Calculated properties

LDA gives LaYSc2O6 [P-3m1] an electron effective mass of 0.92 m_e.

GGA-PBEsol predicts that Sn4SeTe3 [P4/mmm, tetragonal] ((001) plane strained biaxially by -1.5%) has a mean in-plane stress, positive in tension of -2.369 GPa.

WC predicts that ZrCoAs [F-43m] has a hole mass (harmonic mean over directions) of 1.193 m_e, a shear modulus (Hill average) of 88.51 GPa, a Young's modulus (Hill average) of 225.6 GPa, an elastic constant C11 of 296.8 GPa and an elastic constant C12 of 101.8 GPa.

PBE+D3(BJ) gives SnSb2O6 [R3, rhombohedral] a volume of 15.0 Å³/atom.

GGA-PBEsol predicts that PbSi5 [P3m1, trigonal] ([0001] axis strained uniaxially by -2.4%) has a volume of 22.4 Å³/atom.

Experiment gives TaGe2 (P6222) a = 4.948 Å (CrSi2 type) and a density of 11.392 g/cm³ (CrSi2 type, X-ray density). GGA-PBEsol gives TaGe2 [P6222] a lattice constant a of 4.944 Å, a lattice constant c of 6.738 Å, a density of 11.39 g/cm³, a mean distance to the nearest neighbour of 2.655 Å, a shortest distance from Ta to its first shell of neighbours of 2.667 Å and a longest distance from Ta to its first shell of neighbours of 2.876 Å.

When Cs2SnCl6 (Fm-3m) at ambient pressure is measured, a = 10.392 Å (synchrotron powder X-ray diffraction). GGA-PBEsol gives Cs2SnCl6 [Fm-3m] (at 1 GPa) a lattice constant a of 10.11 Å, a density of 3.834 g/cm³, a mean distance to the nearest neighbour of 2.697 Å and a mean distance from the Cs site to its 12 nearest neighbours of 3.577 Å.

Measurements on unstrained BAs (cubic, F-43m) find a band gap of 1.81 eV. HSE gives BAs [F-43m, cubic] (in the BP lattice) a calculated band gap of 1.69 eV.

GGA-PBE gives SiGe2 [Pnnm, orthorhombic] a volume of 18.7 Å³/atom.

SevenNet-l3i5 (machine-learned potential) predicts that Cd2SSe [P3m1, trigonal] ((0001) plane strained biaxially by +1.5%) has a volume of 28.5 Å³/atom.

GGA-PBE gives a sheet of HfZrNbSe6 a work function of 5.13 eV.

WC gives RuFe2Pt [P4/mmm, tetragonal] ([110] axis strained uniaxially by +1.6%) a density of states within about 0.4 eV of the Fermi level of 0.988 states/eV per atom and a largest spin moment on one atom of 2.573 μB.

GGA-PBE predicts that Ga2AlN3 [P3m1, trigonal] (P3m1 atomic arrangement with 17% mixed pairs) (remark: doubtful: it includes the strain energy of another functional's geometry) has an energy relative to the P63mc order of -0.943 meV/atom.

GW (G0W0 from PBE) gives tetragonal ZrOS [P4/nmm, tetragonal] ((001) plane strained biaxially by -1.5%) a calculated smallest direct gap of 1.505 eV.

rSCAN gives cubic Rb2PtI6 an electron effective mass of 0.38 m_e.

WC gives an isolated sheet of BiSbTe3 (ε_biax = +1.5% in plane) an electron affinity of 4.63 eV.

Experimentally, ZnTe (F-43m) has a volume of 28.22 Å³/atom (diffraction). GGA-PBE predicts that rock-salt ZnTe [Fm-3m, cubic] has a volume of 23.9 Å³/atom.

GGA-PBE gives Al2NP [P3m1, trigonal] ((10-10) plane strained biaxially by -0.75%) a lowest optical phonon at the zone centre (negative if imaginary) of 144.5 cm⁻¹.

GGA-PBEsol predicts that Ga4AlPAs4 [R3m, rhombohedral] has an electron effective mass of 0.06 m_e.

r²SCAN+rVV10 predicts that Ga5Al3Se8 [P3m1, trigonal] has a calculated band gap of 1.33 eV.

GGA-PBEsol gives WMoN2 [P63/mmc, hexagonal] ([0001] axis strained uniaxially by -1.5%) a volume of 9.9 Å³/atom.

GGA-PBEsol predicts that gamma-AlH3 ([100] axis strained uniaxially by +1%) has a static dielectric constant of 9.7.

GGA-PBEsol predicts that Pb3HfTi2O9 [Cmmm, orthorhombic] (P = 2 GPa) has a volume of 12.6 Å³/atom.

GGA-PBE gives Nb2CN [P-3m1, trigonal] (P-3m1 atomic arrangement with 25% mixed pairs) (remark: doubtful: it includes the strain energy of another functional's geometry) an energy relative to the P-3m1 order with 8% unlike pairs of -23.16 meV/atom.